Calculated properties

Within PBEsol, Hg3Zn2Te5 (R3m, No. 160) is found to have a calculated density of 7.151 g/cm³, a nearest-neighbor distance averaged over all atoms of 2.717 angstrom, a lattice constant a of 4.477 angstrom, a unit-cell edge length c of 55.00 angstrom and an average distance from the Te site to its 4 nearest neighbors of 2.747 angstrom.
Within HSE06+D3, Hf3SeS4Te (P1, No. 1) is found to have a calculated density of 6.418 g/cm³, a nearest-neighbor distance averaged over all atoms of 2.578 angstrom, a lattice constant a of 6.380 angstrom, a lattice parameter b of 6.381 angstrom, a unit-cell edge length c of 7.279 angstrom and an average distance from Se to its 3 nearest neighbors of 2.665 angstrom.
BaInAl (I4/mmm, No. 139) was studied in r2SCAN, where its calculated density equals 4.839 g/cm³, its nearest-neighbor distance averaged over all atoms equals 3.124 angstrom, its lattice constant a equals 4.704 angstrom, its unit-cell edge length c equals 17.31 angstrom and its average distance from the In site to its 4 nearest neighbors equals 2.943 angstrom.
Within r2SCAN, Mg2CdZnSe4 (P-42m, No. 111) is found to have a calculated density of 4.335 g/cm³, a nearest-neighbor distance averaged over all atoms of 2.521 angstrom, a lattice constant a of 5.936 angstrom, a unit-cell edge length c of 5.894 angstrom and an average distance from the Se site to its 4 nearest neighbors of 2.566 angstrom.
Al5AgSe8 (F-43m) was studied in HSE06, where its calculated density equals 4.751 g/cm³, its nearest-neighbor distance averaged over all atoms equals 2.482 angstrom, its lattice constant a equals 10.69 angstrom and its average distance from Al to its 4 nearest neighbors equals 2.516 angstrom.
Mg4Sn3GeP8 (P1, No. 1) was studied in HSE06, where its calculated density equals 3.315 g/cm³, its nearest-neighbor distance averaged over all atoms equals 2.456 angstrom, its lattice constant a equals 6.676 angstrom, its lattice parameter b equals 7.023 angstrom, its unit-cell edge length c equals 8.268 angstrom and its average distance from the P site to its 4 nearest neighbors equals 2.508 angstrom.
Sc2Al2GeO8 (C2/m) was studied in r2SCAN, where its calculated density equals 4.196 g/cm³, its nearest-neighbor distance averaged over all atoms equals 1.889 angstrom, its lattice constant a equals 11.24 angstrom, its lattice parameter b equals 2.951 angstrom, its unit-cell edge length c equals 9.779 angstrom and its lattice angle β of the conventional cell equals 122.8 degrees.
Within HSE06, Mg6ZnSe3Te4 (R3m, No. 160) is found to have a calculated density of 3.811 g/cm³, a nearest-neighbor distance averaged over all atoms of 2.639 angstrom, a lattice constant a of 4.380 angstrom, a unit-cell edge length c of 75.41 angstrom and an average distance from the Zn site to its 4 nearest neighbors of 2.629 angstrom.
Ga2Al3Sb5 (Cm, No. 8) was studied in PBEsol, where its calculated density equals 4.759 g/cm³, its nearest-neighbor distance averaged over all atoms equals 2.653 angstrom, its lattice constant a equals 14.40 angstrom, its lattice parameter b equals 4.344 angstrom, its unit-cell edge length c equals 10.63 angstrom and its lattice angle β of the conventional cell equals 119.5 degrees.
Within r2SCAN, BaSr2SiO5 (Fmmm) is found to have a calculated density of 5.119 g/cm³, a nearest-neighbor distance averaged over all atoms of 2.067 angstrom, a lattice constant a of 9.890 angstrom, a lattice parameter b of 10.05 angstrom, a unit-cell edge length c of 10.99 angstrom and an average distance from Ba to its 8 nearest neighbors of 2.725 angstrom.
Pd2In3 (P-3m1, No. 164) (-2.4% strain applied along the [0001] axis) was studied in r2SCAN, where its calculated density equals 9.322 g/cm³, its nearest-neighbor distance averaged over all atoms equals 2.716 angstrom, its longest In–X distance (X = first-shell neighbor) equals 3.280 angstrom and its average lateral strain equals 0.933 %.
Within PBEsol, A15 V3Ge (-1% strain applied along the [001] axis) is found to have a calculated density of 7.201 g/cm³, a nearest-neighbor distance averaged over all atoms of 2.397 angstrom, a distance from vanadium to the closest atom in its first coordination shell of 2.318 angstrom, a longest V–X distance (X = first-shell neighbor) of 2.896 angstrom and an average lateral strain of 0.415 %.
As measured, LaPd (Cmcm) has a = 3.947, b = 11.036, c = 4.663 Å (Guinier powder diffraction, on the paper's own axes). Within r2SCAN, LaPd (Cmcm, No. 63) is found to have a calculated density of 7.946 g/cm³, a nearest-neighbor distance averaged over all atoms of 3.057 angstrom, a lattice constant a of 3.981 angstrom, a lattice parameter b of 11.10 angstrom, a unit-cell edge length c of 4.640 angstrom and an average distance from the La site to its 7 nearest neighbors of 3.118 angstrom.
Within r2SCAN, GeB (Iba2, No. 45) is found to have a calculated density of 5.223 g/cm³, a nearest-neighbor distance averaged over all atoms of 1.922 angstrom, a lattice constant a of 5.394 angstrom, a lattice parameter b of 6.420 angstrom, a unit-cell edge length c of 6.128 angstrom and an average distance from the B site to its first coordination shell of 1.785 angstrom.
Within r2SCAN, Ta2WTiC4 (Amm2, No. 38) is found to have a calculated density of 11.98 g/cm³, a nearest-neighbor distance averaged over all atoms of 2.193 angstrom, a lattice constant a of 2.997 angstrom, a lattice parameter b of 5.656 angstrom, a unit-cell edge length c of 10.49 angstrom and an average distance from the Ti site to its 6 nearest neighbors of 2.278 angstrom.
Within HSE06, K2InH5 (P4/mmm, No. 123) is found to have a calculated density of 2.277 g/cm³, a nearest-neighbor distance averaged over all atoms of 2.179 angstrom, a lattice constant a of 6.067 angstrom, a unit-cell edge length c of 3.924 angstrom and an average distance from the In site to its 6 nearest neighbors of 1.939 angstrom.
Within PBEsol, Fe2RuZn3 (P4/mmm, No. 123) is found to have a calculated density of 9.064 g/cm³, a nearest-neighbor distance averaged over all atoms of 2.529 angstrom, a lattice constant a of 3.040 angstrom, a unit-cell edge length c of 8.107 angstrom and an average distance from the Zn site to its first coordination shell of 2.671 angstrom.
Within r2SCAN, NbCu2Al3 (P4/mmm, No. 123) is found to have a calculated density of 5.898 g/cm³, a nearest-neighbor distance averaged over all atoms of 2.603 angstrom, a lattice constant a of 2.898 angstrom, a unit-cell edge length c of 10.09 angstrom and an average distance from the Cu site to its 8 nearest neighbors of 2.555 angstrom.
When Cs2CaH4 (I4/mmm) is measured, a = 4.597, c = 15.528 Å (diffraction). Cs2CaH4 (I4/mmm) was studied in r2SCAN, where its calculated density equals 3.146 g/cm³, its nearest-neighbor distance averaged over all atoms equals 2.545 angstrom, its lattice constant a equals 4.590 angstrom, its unit-cell edge length c equals 15.53 angstrom and its average distance from the Ca site to its 6 nearest neighbors equals 2.296 angstrom.
Cu3Al3SeS5 (P31m, No. 157) was studied in r2SCAN, where its calculated density equals 3.715 g/cm³, its nearest-neighbor distance averaged over all atoms equals 2.238 angstrom, its lattice constant a equals 6.523 angstrom, its unit-cell edge length c equals 6.198 angstrom, its average distance from Se to its 4 nearest neighbors equals 2.366 angstrom and its average distance from S to its 4 nearest neighbors equals 2.306 angstrom.
When PbTiO3 (macedonite, tetragonal, P4mm) is measured, the density is 7.82 g/cm³ (natural mineral). lead titanate (C2/m, No. 12) was studied in HSE06, where its calculated density equals 7.061 g/cm³, its nearest-neighbor distance averaged over all atoms equals 1.942 angstrom, its lattice constant a equals 10.08 angstrom, its lattice parameter b equals 3.807 angstrom, its unit-cell edge length c equals 7.512 angstrom and its lattice angle β of the conventional cell equals 98.45 degrees.
Experimentally, Ce3GaN (Pm-3m) has a = 4.982 Å (X-ray powder diffraction). Within PBEsol, Ce3GaN (Pm-3m, No. 221) is found to have a calculated density of 7.746 g/cm³, a nearest-neighbor distance averaged over all atoms of 2.579 angstrom, a lattice constant a of 4.763 angstrom and an average distance from the Ga site to its 12 nearest neighbors of 3.368 angstrom.
Ag2Li2ZrO4 (C2/m, No. 12) was studied in r2SCAN, where its calculated density equals 5.689 g/cm³, its nearest-neighbor distance averaged over all atoms equals 2.042 angstrom, its lattice constant a equals 11.53 angstrom, its lattice parameter b equals 3.236 angstrom, its unit-cell edge length c equals 7.303 angstrom and its lattice angle β of the conventional cell equals 124.4 degrees.
Within PBEsol, Ag3Pd5Ni2 (Pm, No. 6) is found to have a calculated density of 11.22 g/cm³, a nearest-neighbor distance averaged over all atoms of 2.646 angstrom, a lattice constant a of 4.769 angstrom, a lattice parameter b of 2.733 angstrom, a unit-cell edge length c of 11.17 angstrom and a lattice angle β of the conventional cell of 98.52 degrees.